DFT results

Within DFT (PBE), CdHgTeSe [R3m, no. 160] is found to have a volume of 33.8 Å³ per atom.
Within PET-MAD-S 1.6+D3(BJ) (machine-learned potential), In5GaN6 [P31m, no. 157] is found to have a volume of 14.6 Å³ per atom.
Within r2SCAN meta-GGA, Ni5Pd3Ag2Cu2In4 [Cm, no. 8] is found to have a volume of 14.6 Å³ per atom.
Within r2SCAN meta-GGA, Zr3Si [P42/n] is found to have a volume of 20.7 Å³ per atom.
Within MACE-MPA-0 (machine-learned potential), MoRuNi [C2/m, no. 12] is found to have a volume of 13.5 Å³ per atom.
Ti2N [Fddd] was studied in GFN1-xTB (tight binding), where its volume equals 12.2 Å³ per atom. Measurements on Ti2N (I41/amd) find a volume of 12.58 Å³/atom (diffraction).
Within PET-OMAD-S (machine-learned potential), SnSi2 [I41/amd] is found to have a volume of 19.5 Å³ per atom.
CuAg3In3Sn [Pmm2, no. 25] was studied in PET-OMat-S (machine-learned potential), where its volume equals 21.1 Å³ per atom.
Al5Ga3Te3Se3S2 [Pm] was studied in PET-OMAD-S+D3(BJ) (machine-learned potential), where its volume equals 24.3 Å³ per atom.
Within DFT (PBEsol), LaLu5Sc2O12 [Cm, no. 8] is found to have a volume of 13.2 Å³ per atom.
Within DFT (PBEsol), NiSi2 [Fm-3m] is found to have a volume of 13.0 Å³ per atom. Experimentally, it has a volume of 13.17 Å³/atom (diffraction).
Within MACE-MPA-0 (machine-learned potential), AuGaGeTe2Se2 [C2, no. 5] is found to have a volume of 28.9 Å³ per atom.
Within r2SCAN meta-GGA, Cs2BrCl [P4/mmm] is found to have a volume of 38.1 Å³ per atom.
Within DFT (PBE), W3Mo2 [Fmmm, no. 69] is found to have a volume of 16.0 Å³ per atom.
Ge3Sn [Pmn21] was studied in GFN1-xTB (tight binding), where its volume equals 26.0 Å³ per atom.
Within Stillinger-Weber (force field), CdZn3S3Te [Pmm2] is found to have a volume of 23.2 Å³ per atom.
GaAlO3 [R-3, no. 148] was studied in DFT (PBEsol), where its volume equals 9.1 Å³ per atom.
Within DFT (PBE), K3Ag6NbP2S12 [I222, no. 23] is found to have a volume of 24.2 Å³ per atom.
Within DFT (PBE), tantalum tetratelluride (TaTe4) [P4/mcc, no. 124] is found to have a volume of 30.5 Å³ per atom. Experimentally, TaTe4 (P4cc) has a volume of 28.89 Å³/atom (diffraction).
Sb2SeTe2 [Pm] was studied in PBE+D3(BJ), where its volume equals 29.7 Å³ per atom. When Sb2SeTe2 (R-3m) is measured, the volume is 30.32 Å³/atom (302 K, diffraction).
WMoSe4 [Pmmn] was studied in PBE+D3(BJ), where its volume equals 19.8 Å³ per atom.
Within SevenNet-l3i5 (machine-learned potential), CuPt-ordered InGaSb2 is found to have a volume of 33.3 Å³ per atom.
lithium metasilicate (Li2SiO3) [Cmc2_1, no. 36] was studied in DFT (PBEsol), where its volume equals 9.8 Å³ per atom. In the lab, it shows a volume of 9.83 Å³/atom (298 K, diffraction).
Ga3AlO6 [R3] was studied in SevenNet-0+D3(BJ) (machine-learned potential), where its volume equals 9.6 Å³ per atom.
Within SevenNet-l3i5 (machine-learned potential), Sc4InN5 [Immm] is found to have a volume of 11.8 Å³ per atom.
SnCdTe2 [R-3m, no. 166] was studied in PET-OMat-S (machine-learned potential), where its volume equals 30.7 Å³ per atom.
Within PET-OMat-S (machine-learned potential), Co2Ta5NbS12 [P321] is found to have a volume of 16.9 Å³ per atom.
Within PET-OMat-S (machine-learned potential), Bi3SbS2Te4 [Cm] (remark: doubtful: it relaxed to a cell whose proportions differ from the given one's by over 8%) is found to have a volume of 35.0 Å³ per atom.
Within PET-OMat-S+D3(BJ) (machine-learned potential), BiSbS2Br2 [Pmn21] is found to have a volume of 26.5 Å³ per atom.
ZrNb2 [P-6m2, no. 187] was studied in PET-OMAD-S (machine-learned potential), where its volume equals 18.9 Å³ per atom.
Within PET-MAD-S 1.6 (machine-learned potential), Cd2SnS3 [P21/m] is found to have a volume of 21.6 Å³ per atom.
Within r2SCAN meta-GGA, SnGe4C5 [F222, no. 22] is found to have a volume of 12.7 Å³ per atom.